Computed values

We ran LDA on ordered In₀.₈Ga₀.₂P (space group Imm2) and found that its volume is 23.8 Å³/atom. We ran PET-OMAD-S (machine-learned potential) on TaP (space group P6̄m2) and found that its volume is 15.5 Å³/atom. When Cs₃BiSbBr₉ (space group P3m1) is calculated with PBEsol, the volume is 37.6 Å³/atom. When La2TaAsO8 (space group Cm) (-2% biaxial strain in the (001) plane) is calculated with PBEsol, the volume is 12.5 Å³/atom. When ZnSnO₂ (space group P4mm) is calculated with LDA, the volume is 15.9 Å³/atom. When In5PAs4 (space group I-4) is calculated with PBE+D3(BJ), the volume is 28.2 Å³/atom. When InGaNAs (space group R3m) (ε_[0001] = +1%, uniaxial) is calculated with PBE, the volume is 19.8 Å³/atom. When CaZn₄Cu (space group Cmmm) ((001)-plane biaxial strain: -0.75%) is calculated with PET-MAD-S 1.6 (machine-learned potential), the volume is 16.3 Å³/atom. Experiment gives InSb (F-43m) a volume of 33.85 Å³/atom (diffraction). We ran PBEsol on InSb and found that its volume is 34.4 Å³/atom. In the lab, LiAsSe2 (Cc) shows a volume of 21.74 Å³/atom (100 K, diffraction). We ran PBEsol on LiAsSe2 (space group C2/m) and found that its volume is 20.6 Å³/atom. As measured, HfO2 (P21/c) has a volume of 11.53 Å³/atom (diffraction). When o-HfO₂ (space group Pca2₁) is calculated with PBEsol, the volume is 11.0 Å³/atom. When TiNbN₂ (space group P4/mmm) is calculated with rev-vdW-DF2, the volume is 10.3 Å³/atom. We ran PET-MAD-S 1.6 (machine-learned potential) on spinel ZnIn2O4 (space group Fd-3m) (-1.2% uniaxial strain along [001]) and found that its volume is 12.6 Å³/atom. We ran PBEsol on MgPbO2 (space group P4/nmm) and found that its volume is 18.0 Å³/atom. We ran PBEsol on Mo₄Cr₂CN₅ (space group P3m1) and found that its volume is 9.2 Å³/atom. When PdSnSe (space group P2₁3) is calculated with PBE, the volume is 21.6 Å³/atom.